Simulation summary

SiGe (P-3m1), +1.5% biaxial strain in the (0001) plane by r2SCAN → atomic volume 22 Å³/atom
rock-salt calcia, (111) in-plane biaxial strain of -1.6% by rigid-ion Morse (force field) → atomic volume 13 Å³/atom; vs lab value: unstrained CaO (Fm-3m): volume 13.92 Å³/atom (298 K, diffraction)
Sc$_{2}$N (P6$_{3}$mc) by HSE06 → atomic volume 16 Å³/atom
Ga$_{4}$N$_{3}$Sb (Pm) by PET-OMat-S (machine-learned potential) → atomic volume 17 Å³/atom
Ge$_{2}$SiC (Pmm2), (001) in-plane biaxial strain of +3% by r2SCAN+D3(BJ)-ATM (remark: doubtful: the k-mesh, or the interpolation on it, may be too coarse) → atomic volume 16 Å³/atom
B2 ruthenium aluminide (Pm$\bar{3}$m) by r2SCAN-L → atomic volume 13 Å³/atom; vs lab value: volume 13.39 Å³/atom (diffraction)
SOBr2 (P21/m) by r2SCAN+D3(BJ) → atomic volume 27 Å³/atom
T2-MgAl2C2 (P-3m1) by sX-LDA → atomic volume 11 Å³/atom; vs lab value: volume 11.49 Å³/atom (298 K, diffraction)
CsRbCaF$_{4}$ (I4mm) by rSCAN → atomic volume 20 Å³/atom
SrAgZn$_{2}$Si$_{2}$ (P$\bar{3}$m1) by BEEF-vdW → atomic volume 20 Å³/atom
ZnSe (zinc(II) selenide) (P6$_{3}$/mmc) by LDA → atomic volume 18 Å³/atom; vs lab value: ZnSe (F-43m): volume 22.55 Å³/atom (diffraction)
AlB$_{2}$P$_{3}$ (P3m1), under 5 GPa pressure by r2SCAN → atomic volume 14 Å³/atom